Simulation summary

Task: estimate the optPBE-vdW result for HfV2Se6 (space group C2/m).
Answer: mean density of states in a window of roughly ±0.2 eV centred on E<sub>F</sub> 0.445 states/eV per atom, spin polarization P close to the Fermi level 71.36 % and maximum spin magnetic moment on a single atom 1.192 Bohr magnetons

Q: What does r²SCAN give for magnesium germanium nitride (MgGeN<sub>2</sub>) (space group #166) (-0.5% uniaxial strain along [1-100])?
A: The atomic volume is 9 A^3/atom.

Task: estimate the MACE-MPA-0 (machine-learned potential) result for KYHfTiO<sub>6</sub> (space group #216) (remark: without LO-TO splitting).
Answer: highest phonon wavenumber at q = 0 (without LO–TO splitting) 867 1/cm

Task: estimate the PBEsol+DMFT result for the V-Cr-Al compound V<sub>2</sub>Cr<sub>2</sub>Al<sub>5</sub> (space group #71) (+2% biaxial strain in the (001) plane, other dimensions held).
Answer: maximum PM-phase persistent d-shell moment 1.352 Bohr magnetons, largest instantaneous d-electron local moment 2.448 Bohr magnetons and quasi-particle mass in units of the bare band mass 2.132

Q: What does r²SCAN give for the Ni-Cu compound Ni<sub>5</sub>Cu (space group #123)?
A: The unit cell dimension a is 2.475 angstrom, the unit cell dimension c is 10.46 angstrom, the crystal density is 9.254 g/cm3 and the average nearest-neighbor distance ⟨d<sub>NN</sub>⟩ is 2.449 angstrom.

Task: estimate the GGA-PBEsol result for ZrSi<sub>7</sub>C<sub>3</sub>Ge<sub>5</sub> (space group #160).
Answer: mean density of states in a window of roughly ±0.4 eV centred on E<sub>F</sub> 0.203 states/eV per atom

Task: estimate the vdW-DF2 result for WTa<sub>3</sub>Se<sub>8</sub> (tungsten tantalum selenide) (space group #187).
Answer: E<sub>form</sub> -0.6 eV/atom

Q: What does DFT-LDA give for Fe<sub>2</sub>Ga<sub>2</sub>Te<sub>5</sub> (iron gallium telluride) (space group #164) (remark: not the ground state)?
A: The mean density of states in a window of roughly ±0.2 eV centred on E<sub>F</sub> is 0.582 states/eV per atom, the spin polarization P close to the Fermi level is -14.85 % and the maximum spin magnetic moment on a single atom is 1.374 Bohr magnetons.

Task: estimate the WC result for Ti5Al11 (space group P4mm) (+3.6% uniaxial strain along [110]).
Answer: theoretical band gap E<sub>g</sub> 0.0 eV

Task: estimate the GGA-PBEsol result for the Pt-Ag compound PtAg<sub>3</sub> (space group #221).
Answer: mean density of states in a window of roughly ±0.2 eV centred on E<sub>F</sub> 0.342 states/eV per atom and mean Fermi speed 8.404 10⁵ m/s

Q: What does GGA-PBEsol give for MnCr (space group P4/nmm)?
A: The unit cell dimension a is 2.778 angstrom, the unit cell dimension c is 5.589 angstrom, the crystal density is 8.232 g/cm3 and the average nearest-neighbor distance ⟨d<sub>NN</sub>⟩ is 2.341 angstrom.

Task: estimate the r²SCAN result for Sn<sub>4</sub>Si<sub>7</sub>C (space group #6).
Answer: shortest bond length from C to its first coordination sphere 1.917 angstrom and maximum distance from C to its first-shell neighbors 1.917 angstrom

Task: estimate the GGA-PBEsol result for NaLuCo<sub>4</sub>O<sub>8</sub> (sodium lutetium cobalt oxide) (space group #216) (remark: doubtful).
Answer: m<sub>h</sub>* (harmonic average over directions) 5.235 m0

Q: What does TM give for the Ru-Pt-Ni-Co compound RuPt<sub>2</sub>Ni<sub>2</sub>Co<sub>5</sub> (space group #99)?
A: The magnetic moment is 1.2 μB/atom.

Task: estimate the HSE06@PBE result for hexagonal lithium peroxide (space group #194).
Answer: theoretical smallest valence-to-conduction band gap at the same k-point 4.434 eV
Measurements on it find an optical gap of 3.0 eV (powder, 295 K, UV/Vis diffuse reflectance).

Task: estimate the PET-OMat-S (machine-learned potential) result for the La-Ga compound LaGa<sub>2</sub> (space group #191) (+1% uniaxial strain along [1-100]).
Answer: atomic volume 24 A^3/atom
As measured, unstrained LaGa2 (P6/mmm) has a volume of 23.79 Å³/atom (diffraction).

Q: What does r²SCAN give for NiCo<sub>3</sub>Si<sub>8</sub> (nickel cobalt silicide) (space group #65)?
A: The crystal density is 5.070 g/cm3, the average nearest-neighbor distance ⟨d<sub>NN</sub>⟩ is 2.294 angstrom, the unit cell dimension a is 7.534 angstrom, the unit-cell edge length b is 10.65 angstrom, the unit cell dimension c is 3.758 angstrom and the mean Ni-site bond distance (CN = 8) is 2.327 angstrom.

Q: What does HSE give for CsGeBr3 (space group P4/mmm) (remark: doubtful: the k-mesh, or the interpolation on it, may be too coarse)?
A: The lowest photon energy hν with α ≥ 10 μm⁻¹ is 2.353 eV, the reflectance at 589 nm is 19.97 %, the refractive index at 589 nm is 2.571 and the extinction coefficient at 589 nm is 0.313.

Task: estimate the HSE06+D3 result for H<sub>4</sub>GeNCl<sub>3</sub> (space group #146).
Answer: unit cell dimension a 7.111 angstrom, unit cell dimension c 11.32 angstrom, crystal density 1.980 g/cm3 and average nearest-neighbor distance ⟨d<sub>NN</sub>⟩ 1.587 angstrom

Task: estimate the GGA-PBEsol result for the Ir-Co compound IrCo<sub>2</sub> (space group #164) (+2.4% biaxial strain in the (0001) plane).
Answer: mean density of states in a window of roughly ±0.4 eV centred on E<sub>F</sub> 1.295 states/eV per atom, maximum spin magnetic moment on a single atom 1.675 Bohr magnetons, E<sub>strained</sub> − E<sub>unstrained</sub> 25.00 meV per atom and average in-plane stress (tensile positive) 13.49 GPa

Q: What does HSE give for the Mg-Y-Lu-Co compound Mg<sub>3</sub>Y<sub>2</sub>Lu<sub>2</sub>Co<sub>2</sub> (space group #12) (C2/m order with 42% unlike pairs) (remark: doubtful: it includes the strain energy of another functional's geometry)?
A: The ΔE relative to the P2/m configuration is -4.087 meV per atom.

Q: What does PET-MAD-S 1.6 (machine-learned potential) give for RuTeCl (space group #2) (P-1 order with 62% unlike pairs) (remark: doubtful: it includes the strain energy of another functional's geometry)?
A: The E<sub>form</sub> is -0.3 eV/atom.

Q: What does MACE-MPA-0 (machine-learned potential) give for Al4BP5 (space group I-4m2) (on the lattice of Ga4BP5)?
A: The isotropic shear modulus μ (Hill approximation) is 43.38 GPa, the Hill Young's modulus E<sub>H</sub> is 113.5 GPa, the C<sub>11</sub> is 163.0 GPa, the C<sub>12</sub> is 49.76 GPa, the C<sub>13</sub> is 80.57 GPa and the C<sub>33</sub> is 143.4 GPa.

Q: What does GGA-PBEsol give for the Sc-Zr-Ti-Co compound Sc<sub>2</sub>ZrTiCo<sub>4</sub> (space group #123)?
A: The bulk modulus is 141 GPa.